DFT results

Task: estimate the PBEsol result for La$_{5}$LuO$_{9}$ in R3, rhombohedral.
Answer: volume 15.4 Å³/atom

Q: What does LDA give for diamond-cubic Ge in Fd-3m, cubic?
A: The volume is 22.2 Å³/atom.
In experiments on it, the volume is 22.63 Å³/atom (diffraction).

Task: estimate the rev-vdW-DF2 result for Mo$_{3}$S$_{8}$Sn in P-6m2, hexagonal (-0.5% biaxial strain in the (0001) plane).
Answer: volume 18.8 Å³/atom

Q: What does PBEsol give for Au$_{5}$Pd$_{3}$Sn$_{8}$ in P-3m1, trigonal (+0.75% biaxial strain in the (0001) plane)?
A: The volume is 21.4 Å³/atom.

Q: What does GFN1-xTB (tight binding) give for GeN$_{8}$Si$_{5}$ in Pm, monoclinic (-1.5% uniaxial strain along [001])?
A: The volume is 11.5 Å³/atom.

Q: What does r2SCAN give for Co$_{3}$NiSi$_{4}$ in R3, rhombohedral (at 3 GPa)?
A: The volume is 10.5 Å³/atom.

Task: estimate the PBE result for B2 AlNi (at 8 GPa).
Answer: volume 11.6 Å³/atom
When AlNi (Pm-3m) at ambient pressure is measured, the volume is 11.96 Å³/atom (diffraction).

Q: What does PBE give for dhcp Al in P6$_{3}$/mmc, hexagonal (+3% biaxial strain in the (0001) plane)?
A: The volume is 17.0 Å³/atom.
Experimentally, unstrained Al (Fm-3m) has a volume of 16.60 Å³/atom (diffraction).